DFT results

monoclinic BeZn2STeSe (C2) by HLE17 → calculated E_g^dir 2.502 eV
monoclinic RbPBr6 (C2/m), -1.5% biaxial strain parallel to (001) by MS1 → V/N 36.2 A^3/atom
Ta3W2Co (P4/mmm) by DFT-HSE06 → density of states within about 0.2 eV of the Fermi energy 0.554 states/eV per atom
cubic Mg2GeSe4 (Fd-3m), P = 1.5 GPa by DFT-r2SCAN → lowest zone-centre optic mode frequency (negative when imaginary) 65.87 cm^-1
RbTaSI2Cl2 (C2) by PET-OMAD-S (machine-learned potential) → K_0 8 GPa
trigonal TiNb2Ru2N5 (P3m1) by DFT-HSE06 → calculated energy gap 0.00 eV
hexagonal AgPdH3 (P63/mmc), same cell size and shape as KPdH3 by DFT-r2SCAN → lowest zone-centre optic mode frequency (negative when imaginary) -434.1 cm^-1
tetragonal Sc2RuCo (P4/mmm) by DFT-r2SCAN → density of states within about 0.2 eV of the Fermi energy 0.422 states/eV per atom, average Fermi velocity 5.823 10⁵ m/s, shear modulus (VRH average) 67.53 GPa, Hill-averaged Young's modulus 174.4 GPa, C11 260.0 GPa, C12 75.64 GPa
tetragonal SrAuZnSi2 (I-4m2) by SevenNet-l3i5 (machine-learned potential) → K_0 74 GPa
TiTaRe2 (Pmmm) by SevenNet-l3i5 (machine-learned potential) → shear modulus (VRH average) 32.03 GPa, Hill-averaged Young's modulus 92.16 GPa, isotropic Poisson ratio (VRH) 0.439, isotropic aggregate V_P 4.313 km/s, isotropic aggregate V_S 1.427 km/s, θ_D from the mean sound velocity 192.4 K
orthorhombic indium(II) sulfide by PET-OMAD-S (machine-learned potential) → V/N 23.1 A^3/atom [experimental value: volume 23.29 Å³/atom (diffraction)]
hexagonal AuGa (P-6m2) by DFT-r2SCAN → ρ_calc 11.64 g/cc, ⟨d_NN⟩ 2.681 Å, lattice parameter a 3.961 Å, length of lattice vector c 2.799 Å, Ga-site bond length averaged over the 8 nearest neighbours 2.711 Å
tetragonal BaFe2PAs (I4mm), -0.75% [100] uniaxial strain by DFT-r2SCAN → length of lattice vector c 12.62 Å, ρ_calc 6.359 g/cc, ⟨d_NN⟩ 2.438 Å, shortest As nearest-neighbour distance 2.296 Å, longest As bond length in the first coordination shell 2.303 Å, mean lateral strain ε_lat 0.233 %
TaIr5 (Cmmm), +1.5% biaxial strain in the (001) plane by SevenNet-0 (machine-learned potential) → V/N 15.1 A^3/atom
orthorhombic Ba2Cd2Au4ZnCu (C222) by DFT-HSE06 → calculated energy gap 0.00 eV
InSbO3 (R3m), at 1.5 GPa by DFT-r2SCAN (remark: without LO-TO splitting) → highest-frequency Γ mode without LO–TO splitting 696 cm^-1